Computed values

SnGeSeTe (No. 26) by rev-vdW-DF2 => lattice constant a 4.143 Å, lattice constant b 4.732 Å, lattice constant c 11.47 Å, density 5.878 g/cm³, mean distance to the nearest neighbour 2.728 Å, mean spacing of the layers 5.734 Å
mercury zinc sulfide (HgZn2S3) (No. 186) by DFT (PBE) => lattice constant a 3.954 Å, lattice constant c 19.69 Å
SnPbSi3CGe4 (No. 8) by DFT (PBE) => lattice constant a 20.87 Å, lattice constant b 3.890 Å, lattice constant c 5.677 Å, density 5.317 g/cm³, mean distance to the nearest neighbour 2.306 Å, β of the conventional cell 105.0 °
ordered K0.6Na0.4Cl (No. 71) by DFT (PBEsol) => lattice constant a 4.180 Å, lattice constant b 6.074 Å, lattice constant c 21.33 Å, density 2.088 g/cm³, mean distance to the nearest neighbour 2.907 Å, shortest distance between two atoms 2.787 Å
ordered Zr0.5Hf0.5Si (No. 11) by DFT (PBEsol) => lattice constant a 5.242 Å, lattice constant b 3.764 Å, lattice constant c 6.885 Å
magnesium tin selenide (Mg2SnSe3) (No. 71), bismuth substitutional on tin (Bi_Sn), 1 in 5 by r2SCAN meta-GGA (remark: doubtful) => lattice constant a 3.968 Å, lattice constant b 5.792 Å, lattice constant c 12.14 Å, mean distance from the doped site to its 6 nearest neighbours 2.960 Å
WMo3S6Se2 (No. 156) by PBE+D3(BJ) => lattice constant a 3.180 Å, lattice constant c 24.53 Å
InGaAsSb (No. 160) by DFT (PBE) => lattice constant a 4.379 Å, lattice constant c 21.45 Å, density 5.331 g/cm³, mean distance to the nearest neighbour 2.591 Å, shortest distance between two atoms 2.500 Å
MgZnF4 (P-421m), Sb substituting for Zn, 1 in 4 by DFT (PBE) => lattice constant a 4.787 Å, lattice constant c 6.550 Å, mean distance from the doped site to its 6 nearest neighbours 2.341 Å, change in volume per atom 6.354 %
Zn2PBr (No. 160) by DFT (PBEsol) => lattice constant a 3.967 Å, lattice constant c 20.45 Å
ordered Sc0.75In0.25N (No. 65), carbon substitutional on nitrogen (C_N) (next to 2 In and 4 Sc), 1 in 16 by DFT-LDA => lattice constant a 6.287 Å, lattice constant b 9.048 Å, lattice constant c 3.175 Å, mean distance from the doped site to its 6 nearest neighbours 2.250 Å, change in volume per atom 0.716 %
rock salt InTe by DFT (PBE) => lattice constant a 6.275 Å, density 6.516 g/cm³, mean distance to the nearest neighbour 3.138 Å, shortest distance between two atoms 3.138 Å; vs lab value: a = 6.177 Å (298 K); InTe (I4/mcm): density = 6.29 g/cm³ (298 K)
tin lead silicide (Sn2Pb3Si3) (No. 156) by DFT-LDA => lattice constant a 4.358 Å, lattice constant c 14.47 Å
ordered W0.5Mo0.5O3 (No. 129), fluorine substitutional on oxygen (F_O) (next to 1 Mo), 1 in 24 by DFT (PBEsol) => lattice constant a 5.316 Å, lattice constant c 7.829 Å, mean distance from the doped site to its nearest neighbour 1.995 Å, change in volume per atom -0.798 %
indium gallium aluminum antimonide (InGa3Al2Sb6) (No. 156) by r2SCAN meta-GGA => lattice constant a 4.381 Å, lattice constant c 21.73 Å
ordered W0.5Mo0.5N (No. 194), antimony substitutional on tungsten (Sb_W), 1 in 8 by DFT (PBEsol) => lattice constant a 2.859 Å, lattice constant c 11.46 Å, mean distance from the doped site to its 6 nearest neighbours 2.306 Å, change in volume per atom 2.335 %